Computed values

orthorhombic Zr₂Os₂Rh₃B₄ in Fmmm / r2SCAN meta-GGA / computed Eg: 0.0 eV
rhombohedral CaGa₂N₂ in R3̄m / r2SCAN meta-GGA / computed Eg: 1.7 eV
orthorhombic Ca₂YAlO₅ in Ima2 / r2SCAN meta-GGA / computed Eg: 3.7 eV
orthorhombic Cd₂ZnAsI₃ in Amm2 / HSE06 hybrid DFT / computed Eg: 2.0 eV
tetragonal PdGeI₄ in I4/mcm / rev-vdW-DF2 / computed Eg: 0.5 eV
EuMg2Pd in Cmcm / r2SCAN meta-GGA / computed Eg: 0.0 eV
tetragonal BaAu₂Se₂ in I4₁/amd / HSE06 hybrid DFT / computed Eg: 2.2 eV
hexagonal BaCa₂F₆ in P6₃/mcm / HSE06 hybrid DFT / computed Eg: 8.7 eV
CaNbF7 in Imma / HSE06 hybrid DFT / computed Eg: 6.1 eV
hexagonal K₂TlBi in P6₃/mmc / DFT (PBE) / computed Eg: 0.0 eV
monoclinic Na₅VO₄F₂ in P2₁ / r2SCAN meta-GGA / computed Eg: 4.4 eV
tetragonal AgBiFe₂O₅ in P4/mmm / r²SCAN+rVV10 / computed Eg: 1.3 eV
orthorhombic LaPdAl₂ in Cmcm / r2SCAN meta-GGA / computed Eg: 0.0 eV
Gd6PdGa3 in C2/m / r2SCAN meta-GGA / computed Eg: 0.0 eV
tetragonal Ba₃InS₄Cl in I4/mcm / HSE06 hybrid DFT / computed Eg: 3.9 eV
hexagonal FrMnF₃ in P6₃/mmc / r2SCAN meta-GGA / computed Eg: 3.2 eV
α-PtO2 in P-3m1 / HSE06 hybrid DFT / computed Eg: 3.0 eV; vs experimental value: PtO2 (P-3m1): band gap 1.3 eV (film, optical)
monoclinic EuBe₂Si₂O₇ in C2 / r2SCAN meta-GGA / computed Eg: 1.6 eV
tetragonal RaFe₂Se₄ in I4/m / r²SCAN+rVV10 / computed Eg: 1.1 eV
La2SeS2 in Pnma / HSE06 hybrid DFT / computed Eg: 1.6 eV
tetragonal Gd₂RhPd₃Sn₂ in P4̄m2 / DFT (PBE) / computed Eg: 0.0 eV
Au2O3 in Fdd2 / HSE06 hybrid DFT / computed Eg: 2.5 eV
La5C2I9 in P-1 / HSE06 hybrid DFT / computed Eg: 0.8 eV
orthorhombic LaEuFe₂O₆ in Pmn2₁ / HSE06 hybrid DFT / computed Eg: 2.4 eV